{"compound": "ZnMgGe2O6", "space_group": "R3, #146", "method": "GGA-PBE", "a [Å]": 5.025, "c-axis length [Å]": 14.02}
{"compound": "W2SSe3", "space_group": "P3m1, #156", "system": "Bi substituting for S, substituted fraction x = 1/4", "method": "HSEsol", "remark": "doubtful: the moment doesn't fit the electron count, so bands are partly filled on this k-mesh", "theoretical largest Eg near the Fermi energy [eV]": 0.974, "theoretical energy gap between occupied and unoccupied states [eV]": 0.000, "total spin moment ms of the cell [μB]": 0.512, "maximum atom-resolved spin moment [μB]": 0.107}
{"compound": "Al2GaIn3N6", "space_group": "P1, #1", "method": "DFT-LDA", "theoretical largest Eg near the Fermi energy [eV]": 1.033, "theoretical energy gap between occupied and unoccupied states [eV]": 1.033}
{"compound": "H-LaBO3", "space_group": "P21/m", "method": "GGA-PBE", "a [Å]": 4.189, "b [Å]": 5.129, "c-axis length [Å]": 6.428, "expt.": "a = 6.348, b = 5.084, c = 4.186 Å (diffraction, on the paper's own axes)"}
{"compound": "Al5Mo", "space_group": "P6322, #182", "system": "(10-10)-oriented surface, thickness t = 12.7 Å", "method": "GGA-PBE", "DOS within ~0.2 eV of EF [states/eV per atom]": 0.370}
{"compound": "HfZrCl8", "space_group": "P1", "system": "Te substituting for Cl (site 4 of 4), 1 in 24", "method": "PBE+D3(BJ)", "total spin moment ms of the cell [μB]": 1, "maximum atom-resolved spin moment [μB]": 0.438}
{"compound": "MgAl3", "space_group": "Cmmm", "system": "Pb substituting for Al (next to 8 Al and 4 Mg), 1 in 24", "method": "GGA-PBEsol", "a [Å]": 5.909, "b [Å]": 8.228, "c-axis length [Å]": 2.955, "average distance from the impurity site to the 12 nearest atoms [Å]": 3.033, "per-atom volume change ΔV/V0 [%]": 2.569}
{"compound": "In2TeSe", "space_group": "Cm, #8", "system": "ultrathin sheet, N = 2 layers", "method": "PBE+D3(BJ)", "cleavage energy [J/m^2]": 0.31}
{"compound": "PdCs2F6", "space_group": "Fm-3m, #225", "system": "Au substituting for Pd, substituted fraction x = 1/4", "method": "GGA-PBEsol", "total spin moment ms of the cell [μB]": 1, "maximum atom-resolved spin moment [μB]": 0.419}
{"compound": "CdI2-type PtSe2", "system": "ultrathin sheet, 1 ML", "method": "PET-OMat-S (machine-learned potential)", "remark": "doubtful: it includes the strain energy of another functional's geometry", "enthalpy of formation [eV atom⁻¹]": -0.39}
{"compound": "dyscrasite (Ag3Sb)", "space_group": "Pmm2, #25", "system": "Cd substituting for Ag (site 3 of 3), 8.33% Cd doping", "method": "GGA-PBE", "DOS within ~0.4 eV of EF [states/eV per atom]": 0.321}
{"compound": "AlB2N3", "space_group": "Imm2, #44", "system": "(100)-oriented surface, thickness t = 5.5 Å", "method": "DFT-LDA", "theoretical Eg^dir [eV]": 2.754}
{"compound": "Bi3SbTe6", "system": "Se substituting for Te (site 3 of 6) in a sheet, substituted fraction x = 1/12", "method": "PBE0@PBE", "theoretical largest Eg near the Fermi energy [eV]": 1.749, "theoretical energy gap between occupied and unoccupied states [eV]": 1.749}
{"compound": "BeLiAs", "space_group": "P4/nmm, #129", "system": "Ge substituting for As, substituted fraction x = 1/8", "method": "PET-OMat-S (machine-learned potential)", "substitution energy E_sub [eV]": 1.35}
{"compound": "Pb5S3Te2", "space_group": "R-3m", "method": "GGA-PBE", "remark": "doubtful", "CBM effective mass [m0]": 0.13}
{"compound": "SnGeSiN4", "space_group": "Pm, #6", "system": "neutral Si-on-Sn antisite (site 1 of 2), 28-atom host supercell", "method": "GGA-PBEsol", "mean outward relaxation of the nearest neighbours around the defect [Å]": -0.268, "max. displacement of host atoms [Å]": 0.441}
{"compound": "GeSb2Se2Te2", "space_group": "R3m, #160", "system": "ultrathin sheet, 1 ML", "method": "DFT-LDA", "enthalpy of formation [eV atom⁻¹]": -0.14}
{"compound": "MoSeTe", "space_group": "P63mc, #186", "system": "neutral Te vacancy defect, 24-site supercell, all Δμ = 0 relative to the elemental phases", "method": "DFT-LDA", "remark": "doubtful: it includes the strain energy of another functional's geometry", "defect formation enthalpy ΔHf [eV]": 2.92}
{"compound": "Co2Rh", "space_group": "Immm, #71", "system": "(010)-oriented surface, thickness t = 5.4 Å", "method": "DFT-LDA", "magnetic moment per atom [μB/atom]": 1.48}
{"compound": "Sr5Si3", "space_group": "I4/mcm, #140", "system": "neutral Si vacancy defect (8-fold site), 32-site supercell, μ_Si at the Si-rich limit", "method": "GGA-PBEsol", "defect formation enthalpy ΔHf [eV]": 1.58}
{"compound": "TiVSi2", "space_group": "Pmmm, #47", "system": "neutral Ti-on-vanadium antisite, 32-atom host supercell", "method": "r2SCAN meta-GGA", "DOS within ~0.4 eV of EF [states/eV per atom]": 0.618}
{"compound": "SrSi2", "space_group": "P4332, #212", "system": "(001)-oriented surface, thickness t = 8.1 Å", "method": "WC", "electron work function [eV]": 3.36}
{"compound": "Hg2ZnSSe2", "space_group": "Cm", "method": "GGA-PBE", "enthalpy of formation [eV atom⁻¹]": -0.35}
{"compound": "cubic BaTiO3", "space_group": "Pm-3m", "method": "RPBE", "theoretical bandgap [eV]": 1.78, "expt.": "band gap 3.41 eV (thermal gap from high-temperature equilibrium conductivity (above 600 C), conductivity minimum vs PO2)"}